First-principles data

Cd2MgSrZn2 (P-3m1) / optB88-vdW / density of states within about 0.2 eV of the Fermi energy 0.483 states/eV per atom
Ag2BC2 (I4/mmm) / PET-OMat-S (machine-learned potential) / heat of formation 1.15 eV/atom
HfSc9Zr2 (Immm) / MACE-MPA-0 (machine-learned potential) / aggregate shear-wave velocity V_S 2.844 km/s / Debye temperature from elastic constants 326.8 K
GePd (R-3m) / r2SCAN+SOC / volume 17.5 Å³/atom; vs experiment: GePd (Pnma): volume = 15.75 Å³/atom (diffraction)